DFT results

At the r²SCAN+rVV10 level, FSiSn [P-1] shows a mean atomic volume of 20.7 Å3/atom.

According to r2SCAN, Zr8Cr7Si15 [C2] has a mean atomic volume of 15.2 Å3/atom.

According to r2SCAN, O₆SeSr₂Zn [R-3] has a mean atomic volume of 11.6 Å3/atom.

According to r²SCAN+U, Ba2La4CuPtO10 [Cmmm] has a mean atomic volume of 15.5 Å3/atom.

According to r2SCAN, N₂OSr₄ [C2/m] has a mean atomic volume of 21.9 Å3/atom.

According to r2SCAN, NiSn₃Y [Pbcm] has a mean atomic volume of 22.6 Å3/atom.

According to r²SCAN+rVV10, AgTaSb2Te6 [P21/m] has a mean atomic volume of 29.7 Å3/atom.

Experimentally, O3Ti2 (R-3c) has a volume of 10.44 Å³/atom (diffraction). According to r²SCAN+U, bixbyite-type O₃Ti₂ has a mean atomic volume of 11.1 Å3/atom.

At the r2SCAN level, CuLa₂O₅Sr [C2/m] shows a mean atomic volume of 15.1 Å3/atom.

According to r2SCAN, Fe₃GdSi₂ [P6/mmm] has a mean atomic volume of 14.5 Å3/atom.

At the HSE06 level, K18VAs5S24 [P-4] shows a mean atomic volume of 29.0 Å3/atom.

At the r²SCAN+rVV10 level, AlBi₂CoO₆ [R3] shows a mean atomic volume of 10.9 Å3/atom.

At the HSE06+D3 level, F₈TaY [P2₁] shows a mean atomic volume of 17.1 Å3/atom.

According to r2SCAN, Be₂₃N₂₂Si₅ [Pm] has a mean atomic volume of 7.4 Å3/atom.

At the r²SCAN+rVV10 level, Bi2SiSe5 [C2/m] shows a mean atomic volume of 27.8 Å3/atom.

According to r²SCAN+U, FeMn₂O₆Os [R3] has a mean atomic volume of 11.0 Å3/atom.

According to r2SCAN, AgNaO₂Xe [P2₁/c] has a mean atomic volume of 23.5 Å3/atom.

When PtV (P4/mmm) is measured, the volume is 14.08 Å³/atom (diffraction). According to r2SCAN, L10 PtV has a mean atomic volume of 14.2 Å3/atom.

According to r2SCAN, Ca₃OS₄Ti [P-1] has a mean atomic volume of 20.4 Å3/atom.

At the r²SCAN+rVV10 level, AuInMgSe₂ [P2₁/m] shows a mean atomic volume of 22.8 Å3/atom.

In experiments on LaAlO3 (R-3c), the volume is 10.85 Å³/atom (diffraction). According to r2SCAN, rhombohedral LaAlO3 [R-3c] has a mean atomic volume of 10.9 Å3/atom.

At the r2SCAN level, Mn₂O₆Ti [P2₁] shows a mean atomic volume of 9.7 Å3/atom.

At the r2SCAN level, GeSrW₄ [Pmma] shows a mean atomic volume of 20.2 Å3/atom.

According to r²SCAN+rVV10, BiNa [P4/mmm] has a mean atomic volume of 27.7 Å3/atom.

At the r2SCAN level, MoN₆Zr₃ [P2₁/m] shows a mean atomic volume of 12.7 Å3/atom.

According to r2SCAN, Cu₉Ge [P-1] has a mean atomic volume of 11.8 Å3/atom.

According to r²SCAN+rVV10, As₂HfNi [P-3m1] has a mean atomic volume of 16.6 Å3/atom.

At the r2SCAN level, N₄SiZn₄ [I-4] shows a mean atomic volume of 13.1 Å3/atom.

According to r2SCAN, Ca3CTe [P4/mbm] has a mean atomic volume of 25.2 Å3/atom.

At the r²SCAN+rVV10 level, AsInSe₃ [Pmn2₁] shows a mean atomic volume of 27.2 Å3/atom.

According to r2SCAN, ErFe₄P₂ [P4₂/mnm] has a mean atomic volume of 13.6 Å3/atom.

According to PBEsol, C14 ZrAl2 [P63/mmc] has a mean atomic volume of 17.3 Å3/atom.